Calculated properties

When PtPdAuIn (Pmm2) (-0.5% biaxial strain in the (001) plane) is calculated with PET-OMat-S (machine-learned potential), the average volume per atom is 17.2 Å3/atom.

We ran LDA on argentous fluoride (AgF) (Pm3̄m) (biaxial ε∥ = -1%, (001) plane) and found that its average volume per atom is 12.3 Å3/atom. Measurements on unstrained AgF (Fm-3m) find a volume of 14.89 Å³/atom (diffraction).

We ran PET-MAD-S 1.6 (machine-learned potential) on SnGeO₄ (P2/c) (biaxial ε∥ = +1%, (001) plane) and found that its average volume per atom is 10.6 Å3/atom.

We ran PBE on β-carborundum and found that its average volume per atom is 10.5 Å3/atom. In the lab, SiC (F-43m) shows a volume of 10.35 Å³/atom (diffraction).

When Sc2GaY3N6 (Cm) is calculated with optB88-vdW, the average volume per atom is 13.3 Å3/atom.

When Ni₆SbTe₂ (I4mm) (biaxial ε∥ = +1%, (110) plane) is calculated with PET-MAD-S 1.6 (machine-learned potential), the average volume per atom is 15.3 Å3/atom.

When Ge7Si5 (P3m1) (-3% biaxial strain in the (10-10) plane) is calculated with PBEsol, the average volume per atom is 20.8 Å3/atom.

When the ruthenium tungsten oxide RuWO₅ (I4mm) (at 6 GPa) is calculated with PBE, the average volume per atom is 16.4 Å3/atom.